{"compound": "trigonal Y2O2(CN2) (yttrium oxycyanamide)", "space_group": "P-3m1", "method": "r²SCAN+rVV10", "computed band gap [eV]": 4.3}
{"compound": "hexagonal intermetallic La3HfBi5", "space_group": "P6_3/mcm", "method": "DFT (r2SCAN)", "energy of formation [eV per atom]": -1.0}
{"compound": "orthorhombic intermetallic Th4Pa3Ru3", "space_group": "Cmcm", "method": "DFT (r2SCAN)", "volume [Å³ per atom]": 26}
{"compound": "tetragonal Cl4CrH2Mo", "space_group": "P4/m", "method": "r²SCAN+U", "largest atomic moment [μB]": 2.31, "magnetisation [T]": 0.00, "lead of parallel spins over the best other order [meV per magnetic atom]": -48}
{"compound": "tetragonal LuNi2Si2 (lutetium nickel silicide)", "space_group": "I4/mmm", "method": "DFT (r2SCAN)", "energy of formation [eV per atom]": -0.8}
{"compound": "tetragonal Mg2Zn5Te7 (magnesium zinc telluride)", "space_group": "I-4m2", "method": "hybrid DFT (HSE06)", "computed least direct gap [eV]": 2.39}
{"compound": "MnV3(OH)12", "space_group": "P1", "system": "element: V", "method": "PBEsol+U+V (U and V by linear response)", "largest moment of an atom by PBEsol+U+V [μB]": 4.17}
{"compound": "hexagonal Sc2Co3Si (scandium cobalt silicide)", "space_group": "P6_3/mmc", "system": "treated as non-magnetic", "method": "DFT (r2SCAN)", "energy of formation [eV per atom]": -0.5}
{"compound": "V2MoN3", "space_group": "R-3m", "method": "DFT (PBE)", "bulk modulus [GPa]": 337}
{"compound": "orthorhombic Na2PtAs2 (sodium platinum arsenide)", "space_group": "Cmcm", "method": "DFT (PBE)", "volume [Å³ per atom]": 23}
{"compound": "cubic SrRhAs (strontium rhodium arsenide)", "space_group": "P2_13", "method": "DFT (r2SCAN)", "net moment [μB per atom]": 0.0}
{"compound": "orthorhombic Li4SiO4 (lithium orthosilicate)", "space_group": "Cmcm", "method": "hybrid DFT (HSE06)", "computed band gap [eV]": 7.3}
{"compound": "tetragonal Fe2TiS4 (iron titanium sulfide)", "space_group": "I-42m", "method": "DFT (r2SCAN)", "volume [Å³ per atom]": 23}
{"compound": "tetragonal Li2CN2 (lithium cyanamide)", "space_group": "I4/mmm", "method": "DFT (r2SCAN)", "energy of formation [eV per atom]": -0.8}
{"compound": "trigonal VO (vanadium monoxide)", "space_group": "P3m1", "method": "r²SCAN+U", "computed least direct gap [eV]": 2.26}
{"compound": "tetragonal NbVC2 (niobium vanadium carbide)", "space_group": "I4_1/amd", "method": "DFT (r2SCAN)", "net moment [μB per atom]": 0.0}
{"compound": "brownmillerite Fe2O5Sr2", "space_group": "Ima2", "method": "DFT (PBE)", "volume [Å³ per atom]": 14, "measured": "volume = 13.57 Å³/atom (diffraction)"}
{"compound": "orthorhombic HgSiTe4Tl2", "space_group": "C222", "method": "r²SCAN+rVV10", "net moment [μB per atom]": 0.0}
{"compound": "monoclinic RbYCl4 (rubidium yttrium chloride)", "space_group": "P2/c", "method": "r²SCAN0", "computed band gap [eV]": 7.6}
{"compound": "LaFe4B4", "space_group": "P42/n", "method": "DFT (PBE)", "net moment [μB per atom]": 0.1}
{"compound": "orthorhombic CeCo2Ni2Si (cerium cobalt nickel silicide)", "space_group": "Cmmm", "method": "DFT (r2SCAN)", "largest atomic moment [μB]": 1.32, "magnetisation [T]": 0.00, "size of the spin polarisation at Fermi level [%]": 0.0, "lead of parallel spins over the best other order [meV per magnetic atom]": -13}
{"compound": "monoclinic YNi2B2 (yttrium nickel boride)", "space_group": "C2/c", "method": "r²SCAN+rVV10", "net moment [μB per atom]": 0.0}
{"compound": "YCuOSe", "space_group": "R-3m", "method": "r²SCAN+rVV10", "volume [Å³ per atom]": 16}
{"compound": "Ca2CrWO6", "space_group": "P-1", "method": "r²SCAN+U", "largest atomic moment [μB]": 2.34, "magnetisation [T]": 0.00, "lead of parallel spins over the best other order [meV per magnetic atom]": -24}
{"compound": "monoclinic Cl2·H2O", "space_group": "P2_1", "method": "r²SCAN+D4", "energy of formation [eV per atom]": -0.7}
{"compound": "trigonal CaZn2Sb2 (calcium zinc antimonide)", "space_group": "P-3m1", "method": "r²SCAN+rVV10", "volume [Å³ per atom]": 25, "measured": "volume = 25.50 Å³/atom (diffraction)"}
{"compound": "tetragonal LuZnSi (lutetium zinc silicide)", "space_group": "I-4m2", "method": "DFT (r2SCAN)", "shear modulus [GPa]": 61, "Young's modulus [GPa]": 152}
{"compound": "tetragonal C2CoP2W4", "space_group": "P-4m2", "method": "DFT (r2SCAN)", "energy of formation [eV per atom]": -0.1}
{"compound": "V2BrCl3", "space_group": "Pmmn", "method": "r²SCAN+rVV10", "density [g/cm³]": 3.62, "cohesive energy [eV/atom]": 4.12}
{"compound": "trigonal intermetallic MgAgAu", "space_group": "P3m1", "method": "DFT (r2SCAN)", "shear modulus [GPa]": 18.8, "Young's modulus [GPa]": 53}
{"compound": "RbNiPO4", "space_group": "Pna21", "method": "r²SCAN+U", "density [g/cm³]": 3.80, "energy above competing phases [meV/atom]": 39}
{"compound": "orthorhombic C4LaSY2", "space_group": "Immm", "method": "DFT (r2SCAN)", "shear modulus [GPa]": 49, "Young's modulus [GPa]": 129}